Simulation summary

Crystal	Symmetry	Case	Functional	Remark	Result	expt.
rhombohedral germanium monotelluride	-	-	rVV10	-	shear modulus (Hill average) 21.29 GPa; Young's modulus (Hill average) 52.66 GPa; elastic constant C11 82.05 GPa; elastic constant C12 19.42 GPa; elastic constant C13 20.27 GPa	shear modulus 23.4 GPa (ultrasonic pulse-echo time of flight), Young's modulus 50.9 GPa (resonant ultrasound spectroscopy at room temperature)
Sn5S3Te2	I4/mmm	-	PET-OMat-S (machine-learned potential)	-	volume 28.2 Å³ per atom	-
zinc blende cuprous chloride	-	under uniaxial strain of -1% in the [001] direction	DFT-PBEsol	-	density 4.434 g/cm³; mean distance to the nearest neighbour 2.292 Å; shortest distance from Cl to its first shell of neighbours 2.292 Å; longest distance from Cl to its first shell of neighbours 2.292 Å; mean transverse strain 0.451 %	unstrained CuCl (zincblende, F-43m): density 4.136 g/cm³
Mg₂CdZnO₄	P3m1	ordered P3m1 structure with 30% unlike-atom pairs	DFT-PBEsol	doubtful: it includes the strain energy of another functional's geometry	energy of formation -1.92 eV per atom	-